We ran r2SCAN on Se$_{3}$Sn$_{2}$ (space group C2/c) and found that its calculated VBM–CBM gap is 0.24 eV. When AgAlCuPt (space group Pmmm) is calculated with MGGAC, the calculated VBM–CBM gap is 0.00 eV. We ran HSE06 on CrGe$_{2}$ (space group P6$_{2}$22) (at the lattice parameters of CrSi$_{2}$) and found that its calculated VBM–CBM gap is 1.31 eV. When LiZr4TiGe4 (space group P4/m) is calculated with rMS-RPBEl, the calculated VBM–CBM gap is 0.00 eV. We ran mTASK on Ba$_{3}$In$_{2}$O$_{6}$ (space group I4/mmm) (uniaxially strained by -0.75% along [100]) and found that its calculated VBM–CBM gap is 2.12 eV. In the lab, unstrained Ba3In2O6 (tetragonal, I4/mmm) shows a band gap of 2.8 eV (powder). We ran r²SCAN+D3(BJ) on InAl3AsSb3 (space group Amm2) and found that its calculated VBM–CBM gap is 0.75 eV. When MgRb$_{2}$S$_{4}$Zn$_{2}$ (space group C2/m) is calculated with revM11, the calculated VBM–CBM gap is 8.58 eV. We ran r2SCAN on F$_{6}$Mo (space group Im$\bar{3}$m) (P = 6 GPa) and found that its calculated VBM–CBM gap is 4.76 eV. We ran HSE06 on Fe$_{3}$Ga$_{4}$Mn$_{2}$ (space group P$\bar{3}$m1) (P = 12 GPa) and found that its calculated VBM–CBM gap is 0.00 eV. We ran r²SCAN+D3(BJ) on C$_{10}$H$_{8}$Br$_{2}$Cl$_{2}$N$_{2}$Pd (space group P$\bar{1}$) and found that its calculated VBM–CBM gap is 2.78 eV. We ran rev-vdW-DF2 on SSe$_{3}$SnZr (space group Cm) (+1.6% (100) biaxial strain) and found that its calculated VBM–CBM gap is 0.00 eV. We ran PBEsol0 on C$_{8}$H$_{4}$Cl$_{2}$N$_{2}$ (space group C2/c) (P = 4 GPa) and found that its calculated VBM–CBM gap is 3.60 eV. We ran r2SCAN on Cr$_{2}$N (space group P4$_{2}$/mnm) and found that its calculated VBM–CBM gap is 0.00 eV. Experiment gives Cr2N (P-31m) a band gap of 0 eV (metallic, no gap). We ran r²SCAN+rVV10 on LiVPtHg (space group F-43m) and found that its calculated VBM–CBM gap is 0.61 eV. We ran PBEsol on As$_{3}$Ge$_{2}$Mg$_{2}$P (space group C2) and found that its calculated VBM–CBM gap is 0.93 eV. We ran HSE06 on cubic LaTiO3 (space group Pm-3m) (at 4 GPa) and found that its calculated VBM–CBM gap is 0.00 eV. In experiments on LaTiO3 (phase not stated) at ambient pressure, the band gap is 0.2 eV (Mott insulating phase, approximate). We ran rev-vdW-DF2 on ClRuTe (space group P$\bar{1}$) (remark: doubtful: the cells may differ in a second way, such as a distortion that only some of them made, so their differences needn't come from the stated change) and found that its calculated VBM–CBM gap is 0.00 eV. We ran r2SCAN on ZrZnPbAl (space group Pmmm) (-2.4% biaxial strain in the (001) plane, other dimensions held) and found that its calculated VBM–CBM gap is 0.00 eV. We ran HSE06 on BaNiO3 (space group Pm-3m) and found that its calculated VBM–CBM gap is 0.00 eV. When Ag$_{7}$Cd (space group Fmmm) (at the lattice parameters of Ag$_{7}$In) is calculated with HSE06, the calculated VBM–CBM gap is 0.00 eV. When AlGaK$_{4}$Li$_{2}$P$_{4}$ (space group I222) is calculated with HSE06, the calculated VBM–CBM gap is 2.46 eV. We ran PBEsol on Na2BaSiSe4 (space group I-42m) and found that its calculated VBM–CBM gap is 2.16 eV. When C$_{8}$H$_{20}$AsLiO$_{4}$ (space group C2/c) (P = 12 GPa) is calculated with HSE06+D3(BJ), the calculated VBM–CBM gap is 0.90 eV. We ran PBEsol on Co$_{2}$InNi$_{2}$U (space group Imm2) and found that its calculated VBM–CBM gap is 0.00 eV. We ran r2SCAN on rutile-type F$_{2}$Pd (space group P4$_{2}$/mnm) (remark: doubtful: a missing or small moment may come from starting with too little spin, or none) and found that its calculated VBM–CBM gap is 0.00 eV. When N (space group P-1) (at 1 GPa) is calculated with vdW-DF-cx, the calculated VBM–CBM gap is 6.34 eV. As measured, N2 (Pa-3) has an optical gap of 8.5 eV (film, 6 K, VUV absorption). We ran vdW-DF3-opt2 on Hf2Sn2S7Se (space group P3m1) and found that its calculated VBM–CBM gap is 0.70 eV. When Ti$_{5}$V$_{4}$W (space group P4/mmm) (P = 4 GPa) is calculated with r2SCAN, the calculated VBM–CBM gap is 0.00 eV. We ran HSE06 on Co$_{2}$GeNi$_{2}$Si (space group P4mm) (at the lattice parameters of Pt$_{2}$Ni$_{2}$GeSi) and found that its calculated VBM–CBM gap is 0.00 eV. We ran RS-DDH on F$_{2}$Mg (space group Cmce) and found that its calculated VBM–CBM gap is 12.72 eV. As measured, F2Mg (P42/mnm) has an optical gap of 11.8 eV (single crystal, approximate one-photon absorption edge). When MnN (space group I4/mmm) is calculated with r2SCAN, the calculated VBM–CBM gap is 0.00 eV. We ran PBEsol on Cr4SbP7 (space group P1) (at 5 GPa) and found that its calculated VBM–CBM gap is 0.00 eV.